Computed values

francium iron fluoride (FrFeF6) [R-3] by r²SCAN (remark: without LO-TO splitting) → top optical phonon 676 cm⁻¹
B19 MoIr [Pmma], +2% biaxial strain in the (001) plane by HSE (remark: doubtful: differences from other cells or methods may come from unequal k-meshes, smearings or other settings) → lowest optical phonon at the zone centre (negative if imaginary) -124.6 cm⁻¹
Hf2CN4 [P-3m1], +2% uniaxial strain along [0001] by HSE → volume 12.3 Å³ per atom
WNi2Au intermetallic [P4/mmm], on the lattice of WNi2Cu by r²SCAN → resistivity at 300 K 7.8 μΩ cm
Au2NiGa intermetallic [P4/mmm] by r²SCAN → density of states within about 0.2 eV of the Fermi level 0.454 states/eV per atom, mean Fermi velocity 5.312 10⁵ m/s, shear modulus (Hill average) 32.12 GPa, Young's modulus (Hill average) 90.28 GPa, elastic constant C11 215.0 GPa, elastic constant C12 111.0 GPa
LaIr [Cmcm] by PET-MAD-S 1.6 (machine-learned potential) → volume 23.6 Å³ per atom
SrPdAg4 [P-6m2] by HSE → volume 21.4 Å³ per atom
Ta2Ru2CN [Pm] by HISS → volume 12.3 Å³ per atom
La2Rh intermetallic [R-3m] by MS2 → calculated band gap 0.00 eV
Ti3Pt3Ge2Sn [I-4m2] by r²SCAN (remark: doubtful) → mean electron mass 0.62 electron masses
lithium zinc aluminum oxide (LiZn2AlO4) [I-42m] by AM05 (remark: doubtful: it includes the strain energy of another functional's geometry) → energy of formation -2.03 eV per atom
SnZrS2Te2 [Cm] by rVV10 → lowest optical phonon at the zone centre (negative if imaginary) 30.45 cm⁻¹
beta-Cu2HgI4 [I-42m] by HSE → density 5.761 g/cm³, mean distance to the nearest neighbour 2.672 Å, lattice constant a 6.177 Å, lattice constant c 12.62 Å, mean distance from Cu to its 4 nearest neighbours 2.645 Å [expt.: density 6.116 g/cm³ (tetragonal (red)), a = 6.092, c = 12.243 Å (diffraction)]
NbWSSe3 [P3m1], +0.8% biaxial strain in the (0001) plane by BEEF-vdW → calculated band gap 0.00 eV
Sr4PbO5 [I4] by SevenNet-l3i5 (machine-learned potential) → energy of formation -2.39 eV per atom
LaAg2InO4 [P-3m1] by DFT-LDA (remark: doubtful: it includes the strain energy of another functional's geometry) → energy of formation -1.72 eV per atom
NaBVO4 [I-4] by GGA-PBEsol (remark: without LO-TO splitting) → top optical phonon 946 cm⁻¹
barium magnesium sulfide (BaMgS2) [Cmcm] by PET-OMat-S (machine-learned potential) → volume 26.8 Å³ per atom
Pb3Se2Te [C2/c] by PBEsol0 → calculated band gap 1.45 eV
PtPdCo4 intermetallic [F-43m] by GGA-PBEsol → elastic Debye temperature 378.4 K
Ga5AlP2As4 [R3], +2.4% uniaxial strain along [1-100] by HSE (remark: without LO-TO splitting) → top optical phonon 408 cm⁻¹
scandium digermanide [Cmcm], +2% biaxial strain in the (001) plane by GGA-PBEsol (remark: without LO-TO splitting) → top optical phonon 267 cm⁻¹
HfVI6 [C2/m], -0.75% biaxial strain in the (0001) plane by PBEsol+DMFT → calculated band gap 1.54 eV
BaPdCuGa [R3m], +3% biaxial strain in the (0001) plane by HSE → volume 24.9 Å³ per atom